Simulation summary

SO3 (sulfur trioxide) (P21/c, #14), [001], [010] shear strain component = +6.75%
functional: r2SCAN+D3(BJ)
computed band gap: 6.1 eV

C2H12Ga2N2 (P21/c, #14), under an applied pressure of 2 GPa
functional: HSE06+D3
computed band gap: 5.9 eV

MoAu5 (Cmmm), on the lattice of MoRh5
functional: HSE
computed band gap: 0.0 eV

Ca2Pb (dicalcium plumbide) (Pnma, #62)
functional: HSE
computed band gap: 0.4 eV
experiment: band gap 0.46 eV (temperature dependence of resistivity)

TaNb2MoW12 (Fmmm), at 8 GPa
functional: HSE
computed band gap: 0.0 eV

C18H10Cl2O2Se2 (P-1), at 1 GPa
functional: HSE06+D3
computed band gap: 1.8 eV

TaTi2C (Cmmm)
functional: PBEsol+DMFT
computed band gap: 0.0 eV

MgHfNi4 intermetallic (F-43m, #216)
functional: HSE
computed band gap: 0.0 eV

Sb2Ga3As5 (Imm2)
functional: HSE
computed band gap: 1.1 eV

MnCo4Pt intermetallic (P2/m, #10), uniaxial [100] strain of +1.5%
functional: r²SCAN
computed band gap: 0.0 eV

Hg3Zn5S7Se (P3m1, #156)
functional: GLLB-SC
computed band gap: 1.2 eV

Cs2KHfOF5 (I4mm, #107)
functional: mTASK
computed band gap: 7.6 eV